Cd2(SeO3)F2 (Pnma): calculated and measured properties

Volume
- calculated, r²SCAN: 15.01 Å³/atom
- expt.: 14.76 Å³/atom (153 K, diffraction)